First-principles data

r2SCAN+rVV10 gives Ag$_{3}$SrSe$_{3}$ (R$\bar{3}$) a mean atomic volume of 25 A^3/atom. r²SCAN predicts that Sr$_{2}$GeF$_{8}$ (C2/m) (remark: elastically unstable) has an elastic constant C$_{11}$ of 133 GPa, an elastic constant C$_{12}$ of 14.9 GPa, an elastic constant C$_{13}$ of 58.7 GPa, an elastic constant C$_{22}$ of 115 GPa, an elastic constant C$_{23}$ of 25.2 GPa and an elastic constant C$_{33}$ of 129 GPa. r2SCAN+rVV10 gives NbRb$_{3}$S$_{4}$ (Pnma) a theoretical direct gap E$_{g}$^dir of 2.79 eV. r²SCAN predicts that InAg$_{5}$F$_{8}$ (C2/m) has a B/G of 6.49, a speed of longitudinal sound waves of 3.04 km s⁻¹, a speed of sound (transverse waves) of 1.09 km s⁻¹, an average acoustic velocity of 1.23 km s⁻¹, a Debye characteristic temperature of 147 K and a κ$_{min}$ of 0.46 W/m-K. r²SCAN gives BaAg6Sn4 (P-6m2) a σ$_{abs}$/V for a small spherical nanoparticle in water at λ = 400–700 nm of 21 μm²/μm³ and a σ$_{abs}$/V for a small spherical nanoparticle in water at λ = 700–1350 nm of 3.6 μm²/μm³. r²SCAN predicts that La$_{4}$Ge$_{2}$C (Cmce) has a total solar absorptance of an opaque surface of 55 %, a daylight transmission at 10 nm thickness of 32 %, a hyperbolic spectral bandwidth Δ(ħω) of 0.00 eV and an absorptive part ε$_{2}$ of the interband dielectric function averaged from 800 to 2500 nm of 19. r2SCAN+U predicts that PtCuTeO$_{6}$ (C2/c) has a d$_{NN}$(Te–O) of 1.93 angstrom, a d$_{NN}$(Cu–O) of 1.98 angstrom and a d$_{NN}$(Pt–O) of 1.99 angstrom. HSE predicts that CsKAgSb (P21/m) has a theoretical band gap of 1.5 eV. HSE gives LiCuP3O9 (P-1) a theoretical band gap of 4.5 eV. r²SCAN gives L12 Pt3Zn (Pm-3m) a mean atomic volume of 15 A^3/atom. In experiments on it, the volume is 14.75 Å³/atom (diffraction). r²SCAN gives MoAl5 (P6322) an elastic constant C$_{11}$ of 259 GPa, an elastic constant C$_{12}$ of 67.9 GPa, an elastic constant C$_{13}$ of 61.7 GPa, an elastic constant C$_{33}$ of 300 GPa and an elastic constant C$_{44}$ of 114 GPa. r²SCAN gives RhCs$_{2}$Cl$_{2}$F$_{4}$ (I4/mmm) a mean local plus induced spin moment per Rh atom of 1 μB. r²SCAN gives Zn$_{2}$Pd$_{2}$ZrSc (P$\bar{3}$m1) a perceptual lightness L* of 78, a redness (a*) of -4, a CIE 1976 b* coordinate of 4 and a chroma in the CIE L*a*b* colour space of 6. r²SCAN predicts that Sc$_{8}$As$_{3}$Se$_{4}$ (C2/m) has a mean atomic volume of 21 A^3/atom. HSE gives WTaSr$_{2}$O$_{6}$ (Fm$\bar{3}$m) a theoretical direct gap E$_{g}$^dir of 1.19 eV. r²SCAN gives SrAu2GaSn (P4/nmm) an Im ε$_{inter}$ at ħω = 0.5 eV of 37, an Im ε$_{inter}$ at ħω = 0.75 eV of 29, an Im ε$_{inter}$ at ħω = 1 eV of 47, an Im ε$_{inter}$ at ħω = 1.25 eV of 35, an Im ε$_{inter}$ at ħω = 1.5 eV of 23 and an Im ε$_{inter}$ at ħω = 2 eV of 16.